DFT results

| Compound | Symmetry | Case | Functional | Remark | Average volume per atom [Å^3/atom] | measured |
|---|---|---|---|---|---|---|
| B2 VRu | Pm-3m | - | PET-OMat-S (machine-learned potential) | - | 13.6 | volume = 13.37 Å³/atom (diffraction) |
| Ti2N2O | I4/mmm | - | WC | - | 14.0 | - |
| Br2Ca3ClSb | P4/mmm, No. 123 | - | r2SCAN+D3(BJ) | - | 31.1 | - |
| lithium niobite (LiNbO2) | - | [11-20] axis strained uniaxially by +3% | DFT (LDA) | - | 9.3 | unstrained LiNbO2 (P63/mmc): volume = 9.66 Å³/atom (diffraction) |
| AgK3Se4Zn2 | Cm, No. 8 | - | r2SCAN+rVV10+SOC | - | 26.7 | - |
| Ga2InTe2 | R3m, No. 160 | - | SG4 | - | 25.3 | - |
| AlCaMgZn | F-43m, No. 216 | pressure: 1.5 GPa | HISS+SOC | - | 20.8 | - |
| ZrSi2 | P6222 | - | r2SCAN+rVV10 | - | 16.5 | ZrSi2 (Cmcm): volume = 16.79 Å³/atom (diffraction) |
| ScO2 | C2/m | +1.5% uniaxial strain along [100] | PET-OMat-S+D3(BJ) (machine-learned potential) | - | 10.7 | - |
| hexagonal FeInO3 | - | - | DFT-PBEsol | not the ground state; doubtful | 11.1 | volume = 11.67 Å³/atom (296 K, diffraction) |
| CuNbO3 | C2/m, No. 12 | - | MACE-MPA-0 (machine-learned potential) | - | 14.6 | volume = 13.54 Å³/atom (diffraction) |
| As2BrClSr4 | P2/m, No. 10 | - | HSE12s | - | 32.5 | - |